Calculated properties

Q: What does r²SCAN give for gallium nitride (GaN) (R3m, rhombohedral)?
A: The lattice thermal conductivity along the most conductive direction at 300 K (BTE, r2SCAN) is 192.56 W/mK.

Task: estimate the r²SCAN result for Hg$_2$In$_3$ intermetallic (I4/mmm, tetragonal).
Answer: mean atomic volume 25.5 Å^3/atom

Task: estimate the r2SCAN+rVV10 result for Sb$_4$Se$_5$S (P2$_1$/m, monoclinic).
Answer: density ρ 5.52 g/cc, energy above the convex hull of competing phases 0 meV atom⁻¹ and cohesive energy 3.07 eV atom⁻¹

Q: What does r2SCAN+U give for K$_3$Ni$_2$SbO$_6$ (P6$_3$/mcm, hexagonal)?
A: The density ρ is 4.91 g/cc and the energy above the convex hull of competing phases is 4 meV atom⁻¹.

Task: estimate the r²SCAN result for Li$_{13}$Ni$_6$Ge$_5$O$_{21}$F$_3$ (Cm, monoclinic).
Answer: E(lowest non-FM order) − E(FM) -89 meV per magnetic atom

Task: estimate the HSE06 result for KCaHF2 (Pnma).
Answer: calculated direct band gap 6.18 eV

Task: estimate the r2SCAN+rVV10 result for Ba4PbBi5 (Pmmm).
Answer: density ρ 7.77 g/cc, energy above the convex hull of competing phases 3 meV atom⁻¹, cohesive energy 3.40 eV atom⁻¹ and total density of states (TDOS) at E$_F$ 0.35 per eV per atom

Q: What does r²SCAN give for Be$_2$B$_2$O$_5$ (P2$_1$, monoclinic) (temperature: 300)?
A: The lattice thermal conductivity along the most conductive direction at 300 K (BTE, r2SCAN) is 97.59 W/mK, the isotopically pure average lattice thermal conductivity at 300 K (r2SCAN, BTE) is 75.36 W/mK, the four-phonon contribution to the total scattering rate of heat-carrying phonons at 300 K (BTE, r2SCAN) is 2.1 %, the phonon mean free path at which the normalized cumulative κ$_L$ reaches 0.5 (BTE with r2SCAN, T = 300 K) is 149.7 nm, the κ$_{ph}$,a (300 K, r2SCAN BTE) is 64.37 W/mK and the component of the lattice thermal conductivity tensor along b at 300 K (DFT-r2SCAN, BTE) is 97.59 W/mK.

Q: What does r²SCAN give for Be$_2$GeO$_4$ (I$\bar{4}$2m, tetragonal)?
A: The density ρ is 4.05 g/cc, the energy above the convex hull of competing phases is 113 meV atom⁻¹ and the cohesive energy is 5.64 eV atom⁻¹.
As measured, Be2GeO4 (R-3) has a density of 3.868 g/cm³.

Task: estimate the anisotropic Eliashberg theory in r2SCAN result for rhodium germanide (RhGe) (Pnma, orthorhombic) (spin-orbit: if heavy).
Answer: anisotropic Eliashberg T$_c$ (r2SCAN, with any spin-orbit correction) 2.6 K

Task: estimate the r2SCAN+rVV10 result for magnesium cadmium arsenide (MgCd$_2$As$_2$) (I4$_1$/acd, tetragonal).
Answer: net magnetization 0.00 Bohr magnetons per atom

Task: estimate the r2SCAN, from the optical spectrum result for Li2Cu4AlSi (P4/mmm).
Answer: conduction-electron plasma energy 7.59 eV

Q: What does linear response in r2SCAN give for Cu₂DySi₂ (I4/mmm)?
A: The e-ph coupling parameter λ from the r²SCAN meta-GGA is 0.23.

Q: What does HSE06 give for cadmium zinc oxide (CdZnO$_2$) (P3m1, trigonal)?
A: The calculated direct band gap is 1.49 eV.

Task: estimate the HSE06 result for LiGaGe2Si5As2 (P21/m).
Answer: calculated E$_{gap}$ 0.78 eV

Q: What does AMSET without the carriers' screening of phonons (r2SCAN's bands fitted to HSE06's, with spin-orbit coupling) give for Sn$_6$As$_7$P (C2, monoclinic) (temperature: 900, bands: hse06, carriers: holes, doping: 19)?
A: The Fröhlich scattering rate for holes in the pristine material at 900 K is 39.4 per ps and the AMSET-predicted Seebeck coefficient α at n$_h$ = 10¹⁹ cm⁻³ and T = 900 K is 525 μV/K.

Task: estimate the r2SCAN's bands and phonons, by Fröhlich's formula result for Sn$_2$GeSi (I$\bar{4}$2d, tetragonal).
Answer: Fröhlich coupling constant α of the more strongly coupled carrier (r2SCAN phonons) 0.0

Task: estimate the r²SCAN result for Pb$_4$TiSn$_2$TeO$_{13}$ (P2$_1$, monoclinic) (temperature: 300).
Answer: c-axis phonon thermal conductivity κ$_{ph}$ at T = 300 K (Boltzmann transport equation, r²SCAN meta-GGA) 0.96 W/mK

Task: estimate the r2SCAN+rVV10 result for a (110)-oriented surface of cesium nickel telluride (Cs$_2$NiTe$_2$) (Cmmm, orthorhombic) (no spin).
Answer: surface energy 0.30 J/m2

Task: estimate the Boltzmann equation in r2SCAN+U+rVV10 result for inverse spinel NiGa$_2$O$_4$ (Imma, orthorhombic) (temperature: 300) (remark: without scattering by spins).
Answer: isotropic average of κ$_{ph}$ (300 K, r²SCAN+U including dispersion interactions) 38.5 W/mK, r2SCAN+U BTE phonon thermal conductivity κ$_{ph}$ in the direction of poorest heat conduction at 300 K 37.99 W/mK and lattice thermal conductivity anisotropy κ$_{max}$/κ$_{min}$ at 300 K (r2SCAN+U, BTE) 1.03
Experiment gives NiGa2O4 (alloy, Fd-3m) a thermal conductivity of 9 W/(m K) (film, 50 nm, 295 K, time-domain thermoreflectance).

Task: estimate the r²SCAN result for Ba$_3$HgAl$_2$O$_5$Te (P2$_1$3, cubic).
Answer: mean atomic volume 20.4 Å^3/atom

Q: What does r²SCAN give for HgBe4I10 (P1)?
A: The shear modulus of elasticity is 3 GPa and the modulus of elasticity in tension is 7 GPa.

Q: What does r²SCAN give for nickel aluminum silicide (Ni$_4$AlSi$_3$) (R3, rhombohedral)?
A: The formation energy is -0.49 eV atom⁻¹.

Task: estimate the r2SCAN+rVV10 result for V$_7$SbO$_{20}$ (P1, triclinic).
Answer: density ρ 4.61 g/cc, energy above the convex hull of competing phases 23 meV atom⁻¹ and cohesive energy 5.73 eV atom⁻¹

Q: What does r2SCAN+rVV10 give for the SiTeS (110) surface (I2$_1$2$_1$2$_1$, orthorhombic)?
A: The surface energy is 0.58 J/m2.

Task: estimate the r2SCAN+rVV10 result for the ZnGeAs$_2$ (001) surface (P$\bar{4}$m2, tetragonal).
Answer: ionization potential 4.48 eV

Q: What does r2SCAN+rVV10 with independent particles and HSE06's gap, at long wavelengths give for silver indium sulfide (AgInS$_2$) (R$\bar{3}$m, rhombohedral)?
A: The static birefringence Δn (IPA) is 0.182 and the zero-frequency IPA refractive index n(0) is 2.49.
As measured, AgInS2 (chalcopyrite, I-42d) has a refractive index of 2.5.

Q: What does a learned potential, on a structure that the potential relaxed and DFT didn't give for CuBTe$_2$ (I$\bar{4}$2d, tetragonal)?
A: The volume of the MLFF-optimized structure without DFT optimization is 21.27 Å^3/atom, the formation energy from a machine-learning potential on its own relaxed structure without DFT relaxation is 0.044 eV atom⁻¹ and the ML-potential decomposition energy (negative if stable, structure relaxed by the potential and not by DFT) is 95 meV atom⁻¹.

Task: estimate the DD-r2SCANH with spin-orbit coupling result for PbSeO$_3$ (R3m, rhombohedral).
Answer: bandgap difference (lowest direct − fundamental, DD-r2SCANH) 0.00 eV

Task: estimate the r²SCAN result for BaTiHO$_2$ (P4/mbm, tetragonal).
Answer: net magnetization 0.00 Bohr magnetons per atom

Q: What does r2SCAN's bands fitted to HSE06's (with spin-orbit coupling) give for radium yttrium bismuth oxide (Ra$_2$YBiO$_6$) (Fm$\bar{3}$m, cubic) (temperature: 900, bands: hse06, carriers: electrons, doping: 19)?
A: The HSE06+SOC band gap of the bands used is 3.61 eV.

Task: estimate the phonons at Γ and the response to a field (r2SCAN+rVV10) result for K$_2$Na$_2$InAl$_3$Bi$_4$Sb$_{12}$ (Pm, monoclinic) (temperature: 600, bands: hse06, carriers: electrons, doping: 19).
Answer: low-frequency dielectric constant used as input to AMSET 16.7 and effective POP energy 14 meV